First-principles data

We ran r²SCAN on Cs2AgF3 (space group Immm) (remark: doubtful) and found that its hole effective mass (harmonic mean over directions) is 4.828 mₑ.
When Zr5VC6 (space group P-3m1) (cell parameters taken from Ta5VC6) is calculated with DFT-LDA, the density of electronic states g(E) within roughly 0.4 eV on either side of the Fermi level is 0.259 states/eV per atom.
Experimentally, Pd2LiSn (Fm-3m) has a volume of 15.36 Å³/atom (diffraction). When Pd2LiSn (space group Fm-3m) is calculated with r²SCAN, the mean atomic volume is 15.6 Å³ per atom.
When Mg2ZnCdTe4 (space group Pm) is calculated with r²SCAN, the static dielectric constant ε0 is 8.8.
When CaAg2S2 (space group P-3m1) is calculated with SCAN+rVV10, the electron effective mass is 0.20 mₑ.
When Ge5SiN8 (space group R-3m) is calculated with M11-L, the hole effective mass (harmonic mean over directions) is 0.859 mₑ.
Experimentally, MoRh3 (P63/mmc) has a volume of 14.02 Å³/atom (diffraction). When D019 MoRh3 (space group P63/mmc) is calculated with r²SCAN, the mean atomic volume is 14.0 Å³ per atom.
When Y2SbO2 (space group I4/mmm) is calculated with SCAN+rVV10, the density of electronic states g(E) within roughly 0.2 eV on either side of the Fermi level is 0.123 states/eV per atom.